Computed values

CrGeO2 (R-3m) was studied in r2SCAN meta-GGA, where its volume equals 11.7 Å³/atom.
In the lab, Rb2Sn2O3 (R-3m) shows a volume of 23.07 Å³/atom (diffraction). Within rev-vdW-DF2, Rb2Sn2O3 (R-3m) is found to have a volume of 23.4 Å³/atom.
In the lab, HfNiSn (F-43m) shows a volume of 18.76 Å³/atom (diffraction). half-Heusler hafnium nickel tin was studied in r2SCAN meta-GGA, where its volume equals 18.7 Å³/atom.
Within r2SCAN meta-GGA, ZnSiAsP (Cc) (no spin) is found to have a volume of 20.1 Å³/atom.